DFT results

At the DFT (r2SCAN) level, 1T-vanadium disulfide (uniaxially strained by +2.4% along [11-20]) shows a total magnetic moment per atom of 0.33 Bohr magnetons per atom. According to hybrid DFT (HSE06), Y3NiCu2Al3 (space group No. 189) (remark: doubtful: it includes the strain energy of another functional's geometry) has an enthalpy of formation of -0.55 eV per atom. According to r²SCAN+D3(BJ), Sb4S5 (space group No. 4) (at 3 gigapascals) has a distance from antimony to the furthest atom in its first coordination sphere of 2.506 Å and a volumetric strain of -14.05 %. At the optB86b-vdW level, LuNbS2O2 (space group No. 5) (remark: doubtful: it includes the strain energy of another functional's geometry) shows an enthalpy of mixing ΔH_mix from the C2/c end members LuNbO4 and LuNbS4 of 144.8 meV atom⁻¹. At the SevenNet-l3i5 (machine-learned potential) level, NiAuAl2 (space group P3m1) shows a G_H of 21.03 GPa, a polycrystalline Young's modulus (Hill) of 59.85 GPa, a C11 of 140.8 GPa, a C12 of 114.2 GPa, a C13 of 110.6 GPa and a C33 of 243.6 GPa. According to SOGGA, Ta2AuAl (space group No. 139) has an out-of-plane (c-axis) ρλ product of 18.63 10⁻¹⁶ Ω m². According to DFT (r2SCAN), Hg6S3Se2Te (space group No. 157) (remark: without LO-TO splitting) has a highest Γ-point phonon frequency of 245 cm-1. Experiment gives YGe (Cmcm) a resistivity of 79 μΩ cm (298 K). According to DFT (r2SCAN), CrB-type YGe has an electrical resistivity at 300 K of 28.8 μΩ cm. According to PET-OMat-S (machine-learned potential), Ga5N2PAs2 (space group No. 160) has a G_H of 42.58 GPa, a polycrystalline Young's modulus (Hill) of 108.7 GPa, a C11 of 131.2 GPa, a C12 of 52.46 GPa, a C13 of 45.33 GPa and a C33 of 185.4 GPa. In experiments on unstrained TiC (Fm-3m), the volume is 10.13 Å³/atom (diffraction). According to TPSS, rock-salt titanium carbide (space group No. 225) (uniaxially strained by +1.5% along [110]) has a cell volume per atom of 10.3 A^3/atom. According to TASK, Ba4H4At3I (space group No. 107) has a hole effective mass (harmonic mean over directions) of 0.686 m_0. At the DFT (r2SCAN) level, Hg2Zn3Se4Te (space group No. 160) ((0001) in-plane biaxial strain of +1%) shows a softest optical mode frequency at q = 0 (negative if unstable) of 17.37 cm-1. According to DFT (r2SCAN), Ba2ZrS2Te2 (space group I4/mmm) has a unit-cell edge length a of 5.047 Å, a c lattice constant of 17.54 Å, a crystal density of 5.092 g/cm³ and an avg. NN distance r_NN of 2.896 Å. According to DFT (r2SCAN), ScZrGe4 (space group No. 216) has an enthalpy of formation of -0.02 eV per atom. According to PET-OMat-S+D3(BJ) (machine-learned potential), Na4BaSb2 (space group No. 166) has a cell volume per atom of 30.3 A^3/atom. According to DFT-PBEsol, Mg3Hf2TiIr3Al3 (space group Imm2) (-0.75% biaxial strain in the (001) plane) has a theoretical bandgap energy of 1.05 eV. At the DFT (r2SCAN) level, Ti2TaNbCu8 (space group No. 12) shows a cell volume per atom of 13.2 A^3/atom. At the hybrid DFT (HSE06) level, Sr2HfS4 (space group No. 139) shows a cell volume per atom of 25.7 A^3/atom. At the WC level, GaTaO4 (space group Cmmm) (+3% uniaxial strain along [100]) shows a theoretical E_g^dir of 1.861 eV. At the DFT-PBEsol level, YCuBC (space group No. 129) shows a C33 of 267.4 GPa, a C44 of 74.44 GPa, a Poisson's ratio (Hill) of 0.255, a polycrystalline longitudinal sound velocity of 6.686 km/s, a shear sound speed (polycrystalline) of 3.836 km/s and a Debye characteristic temperature from elastic data of 550.3 K. Measurements on Cu (Fm-3m) find a transverse speed of sound of 2.26 km/s (polycrystal, 293 K) and a Debye temperature of 340 K (approximate). Measurements on Cu (fcc, Fm-3m) find a longitudinal speed of sound of 4759 m/s (bulk waves). At the DFT-PBEsol level, 9R copper shows a polycrystalline longitudinal sound velocity of 5.121 km/s, a shear sound speed (polycrystalline) of 2.507 km/s and a Debye characteristic temperature from elastic data of 372.9 K. At the DFT-PBEsol level, GdIr2Ga2 (space group No. 139) (uniaxially strained by -2% along [001]) shows a mean strain normal to the load axis of 0.717 %. At the DFT-PBEsol level, GaAlP2 (space group No. 12) (at 0.5 gigapascals) shows a cell volume per atom of 20.4 A^3/atom. At the DFT (r2SCAN) level, K2AgIrCl6 (space group No. 164) shows an enthalpy of formation of -1.32 eV per atom.